GeSi$_{3}$ (No. 156), P dopant on a Si site (P$_{Si}$) (site 8 of 12), 1 in 48; PBEsol; lattice constant a 3.867 Å; lattice constant c 25.41 Å; mean distance from the doped site to its 4 nearest neighbours 2.350 Å; change in volume per atom -0.270 %
Ir$_{2}$PtNiSi$_{4}$ (No. 6), Ga dopant on a Si site (Ga$_{Si}$) (site 4 of 4), 6.25% Ga; LDA; density of states within about 0.4 eV of the Fermi level 0.263 states/eV per atom
LaY (10-10) (No. 194), 9.6 Å film; PBE; mean distance to the nearest neighbour 3.576 Å; distance between the film's outermost nuclei 8.149 Å; shortest distance between two atoms 3.571 Å
Ag$_{2}$LiCl$_{2}$Br (11-20) (No. 156), 7.7 Å film; LAK; ionization potential 6.5 eV
NiSi$_{2}$ (100) (No. 140), 5.5 Å film; PBE; work function 4.9 eV [measured: NiSi2 (Fm-3m): work function 5.03 eV]
CdZnSSe (No. 160), P dopant on a S site (P$_{S}$), 14.3% P; PBE+D3(BJ); calculated widest gap near the Fermi level 0.827 eV; calculated gap between filled and empty levels 0.000 eV [measured: Cd0.5Zn0.5S0.5Se0.5 (wurtzite, P63mc): band gap 2.43 eV (film, 300 K, optical transmission)]
Al$_{2}$CS (11-20) (No. 160), 6.9 Å film; LDA; calculated band gap 1.1 eV
CV$_{2}$ (10-10) (No. 164), 9.9 Å film; PBEsol; density of states within about 0.2 eV of the Fermi level 0.868 states/eV per atom
Sb4SeTe5 (Cm), (010) surface, 4.2 Å film; r²SCAN; ionization potential 5.0 eV
cubic BaZrO$_{3}$, neutral interstitial Li atom (Li$_{i}$), 40-atom cell, from the pure elements; LDA (remark: doubtful: it includes the strain energy of another functional's geometry); formation energy 0.8 eV
B1 InSe; r²SCAN; density of states within about 0.4 eV of the Fermi level 0.448 states/eV per atom
Ni$_{3}$In$_{2}$Sb$_{2}$ (010) (No. 8), 4.1 Å film; r²SCAN; work function 4.4 eV
CdI2-type MgCl$_{2}$, neutral Cl vacancy (V$_{Cl}$), under +1% of biaxial strain in the (0001) plane, 72-atom cell, Mg-rich; rVV10; formation energy 1.6 eV
ZrTi$_{4}$N$_{5}$ (001) (No. 87), 4.3 Å film; PW91 (remark: doubtful); density of states within about 0.2 eV of the Fermi level 0.387 states/eV per atom
TaNbP$_{2}$ (No. 7); PET-OMat-S (machine-learned potential); volume 16 Å³/atom
YSc$_{2}$N$_{3}$ (No. 164), neutral N vacancy (V$_{N}$) (next to 6 Sc), 24-atom cell; PBEsol; mean outward shift of the defect site's first shell of neighbours 0.073 Å; largest shift of a host atom 0.073 Å
InGa3S6 (R3); PBE; bulk modulus 78 GPa
AuCuSn$_{2}$ (010) (No. 58), 14.6 Å film; rev-vdW-DF2; density of states within about 0.2 eV of the Fermi level 0.399 states/eV per atom
full-Heusler TiRu$_{2}$Al, neutral Ti-on-Ru antisite (Ti$_{Ru}$), 32-atom cell; r²SCAN; mean outward shift of the defect site's first shell of neighbours 0.091 Å; largest shift of a host atom 0.095 Å
cubic BAs (F-43m); PBE0@PBE; calculated band gap 2.5 eV [measured: band gap 1.82 eV (zincblende)]
hcp Pd; PW91; density of states within about 0.2 eV of the Fermi level 2.445 states/eV per atom
CuPt-ordered InAlP$_{2}$; PBE; formation energy -0.4 eV/atom
MoN (10-10) (No. 194), 7.4 Å film; r²SCAN+D3(BJ)-ATM; work function 4.8 eV [measured: MoN (phase not stated): work function 5.33 eV (capacitor top electrode material)]
MgCd$_{2}$Cl$_{6}$ (No. 162), 2D sheet, 2 layers; r²SCAN+D3(BJ); calculated smallest direct gap 4.729 eV
Ta$_{2}$Co (101) (No. 140), 7.6 Å film; PBEsol; work function 4.4 eV
VNbO$_{4}$ (No. 51); r²SCAN (remark: doubtful: it includes the strain energy of another functional's geometry); formation energy -2.6 eV/atom
TaNbN$_{2}$ (No. 26); PBE; lattice constant a 3.204 Å; lattice constant b 5.725 Å; lattice constant c 5.679 Å
Mg$_{2}$CdO$_{3}$ (010) (No. 71), 4.5 Å film; PBE; electron affinity 3.4 eV
Ga$_{2}$AlN$_{3}$ (No. 119); PBEsol; lattice constant a 3.155 Å; lattice constant c 13.34 Å
MgZnO$_{2}$ (No. 166), under -1.5% of biaxial strain in the (0001) plane ({111} on the underlying cubic axes); PBE; calculated widest gap near the Fermi level 2.548 eV; calculated gap between filled and empty levels 2.548 eV [measured: Mg0.5Zn0.5O (alloy): band gap 4.5 eV (film)]
Al, (0001)-oriented film, about 7 Å thick, with Ag for the outermost Al; BLYP; work function 4.4 eV
MnP-type FeP (Pnma), (100) surface, 10.2 Å film; AM05 (remark: not the ground state; doubtful: it includes the strain energy of another functional's geometry); surface energy 3.0 J/m2